First-principles data

[PBEsol+D3(BJ)] PbSb2O6-type CaSb2O6 (P-31m): theoretical smallest valence-to-conduction band gap at the same k-point = 2.884 eV
[PBEsol] Cu2CoSiS4 (I-42m), at 2.5 GPa: mean atomic volume = 16.5 A^3/atom; vs experiment: Cu2CoSiS4 (I-42m) at ambient pressure: volume 17.87 Å³/atom (diffraction)
[PBE] Ag2Si2O5 (P2): theoretical smallest valence-to-conduction band gap at the same k-point = 1.524 eV
[PBEsol] cubic Bi₄Si₃O₁₂ (#220), ε_[001] = -0.8%, uniaxial: mass density = 6.840 g/cm³, average nearest-neighbor distance = 1.756 Å, minimum first-shell distance around Bi = 2.188 Å, maximum first-shell bond length around bismuth = 2.196 Å, strain averaged over the two transverse directions = 0.140 %; vs experiment: unstrained Bi4Si3O12 (eulytite, I-43d): density 6.76 g/cm³ (calculated from X-ray cell)
[PBE+D3(BJ)] rhombohedral Sb₂Se₂Te (#160): mean atomic volume = 27.9 A^3/atom; vs experiment: volume 28.79 Å³/atom (diffraction)
[PET-OMat-S (machine-learned potential)] monoclinic Sc₂InAl₂N₅ (#15): incompressibility = 203 GPa
[r2SCAN] β-quartz GeO₂, 9 GPa: theoretical band-gap energy = 4.01 eV; vs experiment: GeO2 (rutile, P42/mnm) at ambient pressure: band gap 4.6 eV
[GW (G0W0@PBE)] 2H-PbI₂: theoretical band-gap energy = 3.07 eV; vs experiment: band gap 2.5 eV (earlier measurements by other methods)